Simulation summary

| compound | space group | system | measured | theory | remark | bulk modulus B0 [GPa] |
|---|---|---|---|---|---|---|
| Ni₂Ag₃Cu₂ | C2/m, #12 | - | - | EAM (force field) | - | 114 |
| Xe (xenon) | P6₃/mmc, #194 | 1.5 GPa | Xe (solid, Fm-3m) at ambient pressure: bulk modulus 3.61 GPa | HSE06+D3 | - | 9 |
| AlTiPt₆ | P4/mmm, #123 | - | - | PET-MAD-S 1.6 (machine-learned potential) | - | 197 |
| Zn4Be3S6Se | R3m | - | - | PET-OMat-S (machine-learned potential) | - | 75 |
| MoReS₄ | Pmmn, #59 | - | - | rVV10 | - | 51 |
| La₄BiAs₂Te | P2/m, #10 | - | - | hybrid DFT (HSE06) | - | 63 |
| NaHSe (sodium hydrogen selenide) | P2₁/m, #11 | - | - | DFT-LDA | - | 25 |
| C3H5AuClN | P21/m | - | - | MACE-MPA-0+D3(BJ) (machine-learned potential) | doubtful: it relaxed to a cell whose proportions differ from the given one's by over 8% | 15 |
| Rh₃Co₂ | Cmmm, #65 | - | - | PET-OMat-S (machine-learned potential) | - | 184 |
| HfCr₆P₄ | P6̄m2, #187 | - | - | hybrid DFT (HSE06) | - | 250 |
| YHfTaO6 | P-31c | - | - | SevenNet-l3i5 (machine-learned potential) | - | 147 |
| Hg₃MgS₂Se₂ | Cmm2, #35 | - | - | DFT (r2SCAN) | - | 54 |
| Mg₃YLu₂Rh₂Au | Amm2, #38 | - | - | PET-OMat-S (machine-learned potential) | - | 78 |
| Cs₂LiBiCl₆ | Fm3̄m, #225 | in the Cs₂LiInCl₆ lattice | - | PET-OMAD-S (machine-learned potential) | - | 33 |
| Cs2InI5 | P4/mmm | - | - | DFT (PBEsol) | - | 10 |
| PbO (lead monoxide) | Fm3̄m, #225 | - | PbO (phase not stated): bulk modulus 23.1 GPa | DFT (PBEsol) | - | 96 |
| NaAlW2O8 | P-3m1 | - | - | MACE-MPA-0 (machine-learned potential) | - | 48 |
| TiGe3 | Cmcm | - | - | DFT (PBEsol) | - | 107 |
| MgGeO₃ (magnesium metagermanate) | R32, #155 | - | MgGeO3 (ilmenite, R-3): bulk modulus 195 GPa | DFT (PBEsol) | - | 183 |
| Li₇Nb₁₂N₂₄ | P1̄, #2 | in the Li₇Nb₁₂O₂₄ lattice | - | DFT (PBEsol) | - | 126 |
| Fe₂Ru₄InGa | P4/mmm, #123 | - | - | SevenNet-l3i5 (machine-learned potential) | - | 194 |
| Li₂CdSn | Fm3̄m, #225 | in the Li₂CdGe lattice | - | DFT (PBEsol) | - | 70 |
| ScTi₂B₆ | P6/mmm, #191 | - | - | hybrid DFT (HSE06) | - | 246 |
| Au2AgCu2Sn2 | C2/m | - | - | PET-OMAD-S (machine-learned potential) | - | 101 |